Compound & Space group & System & measured & Functional & Remark & Result \\
\hline
Ga$_{4}$N$_{3}$As & P3m1 & +3% uniaxial strain along [1-100] & - & PET-MAD-S 1.6 (machine-learned potential) & - & average volume per atom 14 A^3/atom \\
NiClI & R3m & at 1 GPa & - & PBE+D3(BJ) & - & lowest ω$_{opt}$(Γ) (< 0 if imaginary) 112.2 cm^-1 \\
Li$_{2}$ZnMnO$_{4}$ (lithium zinc manganese oxide) & P$\bar{6}$m2 & - & - & PBE & - & density 3.950 g/cm^3; average nearest-neighbor distance ⟨d$_{NN}$⟩ 1.913 Å; unit-cell edge length a 3.414 Å; unit-cell parameter c 8.255 Å; Mn-site bond length averaged over the 5 nearest neighbours 1.903 Å \\
Mo4S7Se & P3m1 & - & - & SevenNet-l3i5+D3(BJ) (machine-learned potential) & - & average volume per atom 18 A^3/atom \\
YScIn$_{2}$Al$_{2}$N$_{6}$ & P3m1 & +0.5% uniaxial strain along [0001] & - & PBEsol & - & m$_{h}$* (harmonic average over directions) 0.708 m₀; ΔE vs. the undeformed cell 0.293 meV atom⁻¹; uniaxial stress (tension positive) 1.860 GPa \\
K$_{3}$TaNb$_{2}$O$_{9}$ (potassium tantalum niobium oxide) & Cm & - & - & PBE0@PBE & - & computed smallest valence-to-conduction band gap at the same k-point 4.875 eV \\
ScSbSeTe$_{2}$ & - & sheet, +1% uniaxial strain along a shortest lattice vector, other dimensions held & - & PBE & - & average nearest-neighbor distance ⟨d$_{NN}$⟩ 2.907 Å; height difference Δz between the highest and lowest atoms 6.859 Å; shortest Sb nearest-neighbour distance 2.964 Å; longest Sb–neighbour distance in the first coordination sphere 3.077 Å \\
w-BN & P6$_{3}$mc & - & BN (F-43m): volume 5.91 Å³/atom (diffraction) & PBE & - & average volume per atom 6 A^3/atom \\
MgCdHf$_{2}$O$_{6}$ (magnesium cadmium hafnium oxide) & Pmn2$_{1}$ & - & - & PBE & doubtful & m$_{h}$* (harmonic average over directions) 2.009 m₀ \\
Ba$_{3}$TaTi$_{2}$O$_{9}$ (barium tantalum titanium oxide) & P4/mmm & at 3 GPa & - & r2SCAN & - & computed electronic band gap 0.0 eV \\
ordered Sn$_{0.25}$Si$_{0.25}$Ge$_{0.5}$ & P3m1 & - & - & PBE & - & DOS within ~0.2 eV of E$_{F}$ 0.084 states/eV per atom \\
La$_{2}$RuAlO$_{6}$ (lanthanum ruthenium aluminum oxide) & I4/m & - & - & r2SCAN & - & DOS within ~0.2 eV of E$_{F}$ 0.338 states/eV per atom; spin polarization P close to the Fermi level -99.83 %; maximum local spin moment 0.758 μB \\